Computed values

Task: estimate the r2SCAN+rVV10 result for calcium lead selenide (CaPbSe$_{2}$) (I4$_{1}$/amd, no. 141).
Answer: volume 27.5 Å³/atom

Task: estimate the r2SCANh result for In3Sn3RuSi2AsO8 (R3m).
Answer: volume 15.3 Å³/atom

Experimentally, Si3N4 (P63/m) has a volume of 10.39 Å³/atom (150 K, diffraction).
Q: What does r2SCAN give for Si3N4 (P-6)?
A: The volume is 10.4 Å³/atom.

Q: What does HSE06 give for GeBO$_{3}$ (R$\bar{3}$, no. 148)?
A: The volume is 9.9 Å³/atom.